{"compound": "Ge4SiC", "space_group": "P3m1", "method": "PBE", "lattice parameter a [Å]": 3.790, "cell parameter along the c axis [Å]": 9.333}
{"compound": "AlCl3", "space_group": "#12", "method": "PBE+D3(BJ)", "lattice parameter a [Å]": 5.932, "lattice constant b [Å]": 10.27, "cell parameter along the c axis [Å]": 6.166, "D_calc [g cm⁻³]": 2.483, "mean NN distance [Å]": 2.329, "interaxial angle β in the conventional cell [degrees]": 108.2, "lab value": "a = 5.914, b = 10.234, c = 6.148 Å (diffraction structure refinement, on the paper's own axes), density 2.4 g/cm³ (293 K, printed as specific gravity)"}
{"compound": "SnGe2", "space_group": "#164", "system": "Al replacing Sn, on 1 of 8 sublattice sites", "method": "PBE", "lattice parameter a [Å]": 4.229, "cell parameter along the c axis [Å]": 10.61, "average of the 4 shortest interatomic distances from the doping site [Å]": 2.601, "change in cell volume per atom [%]": -2.409}
{"compound": "GaAl5Sb6", "space_group": "P3m1", "system": "Zn substituting for Al (site 1 of 5), 1 in 15", "method": "r2SCAN", "lattice parameter a [Å]": 4.364, "cell parameter along the c axis [Å]": 21.34, "average of the 4 shortest interatomic distances from the doping site [Å]": 2.636, "change in cell volume per atom [%]": -0.345}
{"compound": "γ-brass Cu5Zn8", "method": "PBE", "lattice parameter a [Å]": 8.887, "lab value": "a = 8.86 Å (γ, cI52)"}
{"compound": "AgIn5Se8", "space_group": "#111", "system": "Pb replacing In (site 2 of 2), on 1 of 10 sublattice sites", "method": "PBEsol", "lattice parameter a [Å]": 5.761, "cell parameter along the c axis [Å]": 11.81, "average of the 4 shortest interatomic distances from the doping site [Å]": 2.847, "change in cell volume per atom [%]": 0.500}
{"compound": "1T-TaSe2", "space_group": "P-3m1", "system": "P substituting for Se, under -3% of biaxial strain in the (0001) plane, 25% P", "method": "PBE+D3(BJ)", "lattice parameter a [Å]": 3.337, "cell parameter along the c axis [Å]": 5.987, "average of the 3 shortest interatomic distances from the doping site [Å]": 2.466, "change in cell volume per atom [%]": -4.190}
{"compound": "Ge2Si", "space_group": "#74", "method": "PBEsol", "lattice parameter a [Å]": 3.958, "lattice constant b [Å]": 3.963, "cell parameter along the c axis [Å]": 16.77}
{"compound": "fully lithiated graphite (LiC6)", "method": "PBE", "lattice parameter a [Å]": 4.326, "cell parameter along the c axis [Å]": 3.735, "D_calc [g cm⁻³]": 2.167, "mean NN distance [Å]": 1.571, "min. internuclear distance [Å]": 1.440, "lab value": "a = 4.305, c = 3.706 Å (first-stage graphite intercalation compound)"}
{"compound": "Ge3Si", "space_group": "P-3m1", "system": "In substituting for Si, 1 in 8", "method": "PBE", "lattice parameter a [Å]": 4.033, "cell parameter along the c axis [Å]": 13.27, "average of the 4 shortest interatomic distances from the doping site [Å]": 2.585, "change in cell volume per atom [%]": 1.874}
{"compound": "SnSb2STe3", "space_group": "#8", "method": "rVV10", "lattice parameter a [Å]": 7.467, "lattice constant b [Å]": 4.317, "cell parameter along the c axis [Å]": 14.16, "D_calc [g cm⁻³]": 5.745, "mean NN distance [Å]": 3.002, "mean nearest-neighbour (NN) distance of tin for a coordination number of 3 [Å]": 2.995}
{"compound": "HfZrAs2", "space_group": "#187", "system": "Sb replacing As (next to 3 Hf and 3 Zr), 25% Sb doping", "method": "PBE", "lattice parameter a [Å]": 3.850, "cell parameter along the c axis [Å]": 13.38, "average of the 6 shortest interatomic distances from the doping site [Å]": 2.894, "change in cell volume per atom [%]": 5.722}
{"compound": "SnGeSi", "space_group": "#156", "system": "Ga replacing Sn (next to 3 Ge and 1 Si), 25% Ga doping", "method": "r2SCAN", "lattice parameter a [Å]": 4.099, "cell parameter along the c axis [Å]": 10.22, "average of the 4 shortest interatomic distances from the doping site [Å]": 2.482, "change in cell volume per atom [%]": -3.723}
{"compound": "ZrPtSi2", "space_group": "#31", "system": "Ir replacing Pt, on 1 of 8 sublattice sites", "method": "PBEsol", "lattice parameter a [Å]": 4.052, "lattice constant b [Å]": 5.751, "cell parameter along the c axis [Å]": 5.296, "average of the 7 shortest interatomic distances from the doping site [Å]": 2.522, "change in cell volume per atom [%]": -0.202}
{"compound": "BaFeCoAs2", "space_group": "#119", "system": "Mo replacing Fe, on 1 of 5 sublattice sites", "method": "PBE", "lattice parameter a [Å]": 3.964, "cell parameter along the c axis [Å]": 12.88, "average of the 4 shortest interatomic distances from the doping site [Å]": 2.450, "change in cell volume per atom [%]": 2.052}
{"compound": "Sb4Se3Te3", "space_group": "#12", "method": "PBEsol", "lattice parameter a [Å]": 19.52, "lattice constant b [Å]": 4.147, "cell parameter along the c axis [Å]": 7.186, "D_calc [g cm⁻³]": 6.361, "mean NN distance [Å]": 2.885, "interaxial angle β in the conventional cell [degrees]": 96.68}
{"compound": "CdMgTe2", "space_group": "P3m1", "system": "Sb substituting for Te (next to 1 Cd and 3 Mg), 1 in 18", "method": "PBE", "lattice parameter a [Å]": 4.636, "cell parameter along the c axis [Å]": 7.620, "average of the 4 shortest interatomic distances from the doping site [Å]": 2.800, "change in cell volume per atom [%]": 0.028}
{"compound": "YTaO4", "space_group": "#4", "method": "PBEsol", "lattice parameter a [Å]": 5.133, "lattice constant b [Å]": 5.178, "cell parameter along the c axis [Å]": 5.333, "D_calc [g cm⁻³]": 7.892, "mean NN distance [Å]": 2.036, "interaxial angle β in the conventional cell [degrees]": 97.61, "lab value": "YTaO4 (phase not stated): density 7.5 g/cm³ (Nb-activated phosphor)"}
{"compound": "Nb2WVO8", "space_group": "#10", "system": "F replacing O (next to 1 Nb and 2 V), 6.25% F doping", "method": "LDA", "remark": "doubtful: the cells may differ in a second way, such as a distortion that only some of them made, so their differences needn't come from the stated change", "lattice parameter a [Å]": 4.794, "lattice constant b [Å]": 2.825, "cell parameter along the c axis [Å]": 9.580, "average of the 3 shortest interatomic distances from the doping site [Å]": 2.169, "change in cell volume per atom [%]": 0.403}
{"compound": "Ga3Al2As4Sb", "space_group": "#44", "method": "PBE", "lattice parameter a [Å]": 4.131, "lattice constant b [Å]": 4.134, "cell parameter along the c axis [Å]": 29.10}
{"compound": "In3Al2GaN6", "space_group": "Cm", "method": "PBEsol", "lattice parameter a [Å]": 5.745, "lattice constant b [Å]": 9.951, "cell parameter along the c axis [Å]": 5.804, "D_calc [g cm⁻³]": 5.854, "mean NN distance [Å]": 1.958, "interaxial angle β in the conventional cell [degrees]": 109.3}
{"compound": "PtPdSn8", "space_group": "C222", "method": "PBE", "lattice parameter a [Å]": 6.546, "lattice constant b [Å]": 11.65, "cell parameter along the c axis [Å]": 6.532, "D_calc [g cm⁻³]": 8.343, "mean NN distance [Å]": 2.832, "min. internuclear distance [Å]": 2.830}
{"compound": "InAlN2", "space_group": "#156", "method": "PBE", "lattice parameter a [Å]": 3.336, "cell parameter along the c axis [Å]": 5.500}
{"compound": "K2HN", "space_group": "R3m", "method": "PBE", "lattice parameter a [Å]": 4.957, "cell parameter along the c axis [Å]": 12.17, "D_calc [g cm⁻³]": 1.794, "mean NN distance [Å]": 1.815, "mean nearest-neighbour (NN) separation for potassium [Å]": 2.587}